wurtzite GaN, (0001) plane strained biaxially by +3%; r²SCAN; ΔE vs. the undeformed cell: 27.27 meV per atom; average in-plane stress (σ_xx + σ_yy)/2 (tensile > 0): 12.25 GPa
CdHg3Br8 (P-42m), +2% biaxial strain in the (001) plane; PBE0@PBE; calculated bandgap energy: 3.3 eV
monoclinic H12 N6 Ni1 O4 (C2/m, no. 12); r2SCAN+rVV10; shortest bond length from H to its first coordination sphere: 1.020 Å; longest H–neighbour distance in the first coordination sphere: 1.022 Å
rock-salt RbCl (Fm3̄m, no. 225), under 6 GPa; LDA; calculated bandgap energy: 5.4 eV; vs measured: RbCl (rock salt, Fm-3m) at ambient pressure: band gap = 8.5 eV (mostly low-temperature values)
rhombohedral As1 Mn3 O7 (R3m, no. 160); r²SCAN; total magnetic moment per atom: 1.1 μ_B/atom
tetragonal Ca1 O2 Se1 Zr1 (P4/mmm, no. 123); MACE-MPA-0 (machine-learned potential); lowest optical phonon frequency at Γ (imaginary shown as negative): -203.7 cm-1
tetragonal Nb1 O4 Ti1 (I4̄m2, no. 119); GGA-PBEsol; unit-cell edge length a: 3.902 Å; cell length c: 9.564 Å; crystal density: 4.670 g/cm^3; mean nearest-neighbour distance: 1.988 Å
epsilon-FeSi (P213); GW (G₀W₀@PBE); calculated bandgap energy: 0.3 eV; vs measured: band gap = 0.06 eV (ε, B20)
tetragonal Pb3 Se4 Sn1 (P4/mmm, no. 123); LDA; calculated bandgap energy: 0.0 eV
tetragonal Ga1 O4 P1 (I4̄, no. 82); GGA-PBEsol (remark: without LO-TO splitting); maximum zone-center phonon frequency (no LO-TO splitting): 1034 cm-1
WV5N6 (C2/m); GGA-PBE; cell volume per atom: 9 Å^3/atom
SiO2 (P6222), +2.4% biaxial strain in the (10-10) plane, other dimensions held; HSE06@PBE; calculated E_g (direct): 7.469 eV; vs measured: unstrained SiO2 (P42/mnm): optical gap = 8.75 eV (single crystal, 290 K, optical absorption threshold)
cubic Cs1 I6 Rb1 Sn1 (F4̄3m, no. 216), (111) plane strained biaxially by -0.75%; GGA-PBEsol; unit-cell edge length a: 11.46 Å; crystal density: 4.843 g/cm^3; mean nearest-neighbour distance: 3.126 Å; shortest bond length from Sn to its first coordination sphere: 2.865 Å; longest Sn–neighbour distance in the first coordination sphere: 2.865 Å; strain component in the direction normal to (111): 0.444 %
monoclinic Al1 As6 Ga3 In2 (Cm, no. 8), +2% uniaxial deformation along [100]; HSE06@PBE; calculated bandgap energy: 0.8 eV
Sr2ZrSnO6 (I4/m), +0.75% biaxial strain in the (001) plane; GGA-PBEsol; ΔE vs. the undeformed cell: 1.159 meV per atom; average in-plane stress (σ_xx + σ_yy)/2 (tensile > 0): 2.087 GPa
cubic Ba1 Cd1 Fe1 H6 (F4̄3m, no. 216); HSE; calculated bandgap energy: 2.9 eV